Computed values

Mg2CdZnO4 (Cm) was studied in MACE-MPA-0 (machine-learned potential), where its K_0 equals 146 GPa.
CrMn2S3 (C2/m) was studied in MACE-MPA-0 (machine-learned potential), where its K_0 equals 47 GPa.
ZrSiC2 (R3m) was studied in PET-MAD-S 1.6 (machine-learned potential) (remark: doubtful: the cell is unstable against strain in DFT), where its K_0 equals 157 GPa.
CdSb2 (Pna2_1) was studied in DFT (PBE), where its K_0 equals 32 GPa.
HfSi2GeO8 (Pm) was studied in r²SCAN+rVV10, where its K_0 equals 32 GPa.
Within DFT (PBE), Cs2ClBr (P4/mmm) is found to have a K_0 of 13 GPa.
Fe (Fm-3m) was studied in DFT (PBEsol) (remark: doubtful), where its K_0 equals 320 GPa. In the lab, Fe (bcc, Im-3m) shows a bulk modulus of 173 GPa.
MgCdO2 (P3m1) was studied in AM05, where its K_0 equals 105 GPa.
LiCuFBr (R3m) was studied in PET-MAD-S 1.6 (machine-learned potential), where its K_0 equals 34 GPa.
Within DFT (PBEsol), Al is found to have a K_0 of 84 GPa. In the lab, it shows a bulk modulus of 70 GPa (typical value).
NbP (Fm-3m) was studied in DFT (PBE), where its K_0 equals 170 GPa. In experiments on NbP (I41md), the bulk modulus is 207 GPa (synchrotron XRD in a diamond anvil cell).
Pb2MgSeTe2 (P-3m1) was studied in PET-OMat-S (machine-learned potential), where its K_0 equals 42 GPa.
Pt8In2Bi (P4/mmm) was studied in PET-OMAD-S (machine-learned potential), where its K_0 equals 179 GPa.
Within DFT (PBE), Mn7FeNi8 (Fmmm) is found to have a K_0 of 151 GPa.
W8CoNiSi2 (P422) was studied in MACE-MPA-0 (machine-learned potential), where its K_0 equals 319 GPa.
GeZn2O3 (C2) was studied in MACE-MPA-0 (machine-learned potential), where its K_0 equals 102 GPa.
Within DFT (PBEsol), ZnGaAlO4 (Imma) is found to have a K_0 of 194 GPa.
Within PET-MAD-S 1.6 (machine-learned potential), Tl4C3 (R-3m) is found to have a K_0 of 69 GPa.
Within DFT (PBEsol), PbTiO3 (Pm-3m) (same cell size and shape as BaTiO3) is found to have a K_0 of 153 GPa. When unstrained PbTiO3 (tetragonal perovskite, P4mm) is measured, the bulk modulus is 88 GPa (single crystal, Brillouin light scattering).
ZrSe2 (P-3m1) was studied in PBE+D3(BJ), where its K_0 equals 36 GPa.
Cd3SSeTe (P3m1) was studied in Stillinger-Weber (force field), where its K_0 equals 50 GPa.
PtNi2RuAl2 (P4mm) was studied in PET-OMat-S (machine-learned potential), where its K_0 equals 189 GPa.
Within DFT (PBE), RbBiTe2 (P63/mmc) is found to have a K_0 of 24 GPa.
ZrSiN2O (Cm) was studied in MACE-MPA-0 (machine-learned potential), where its K_0 equals 87 GPa.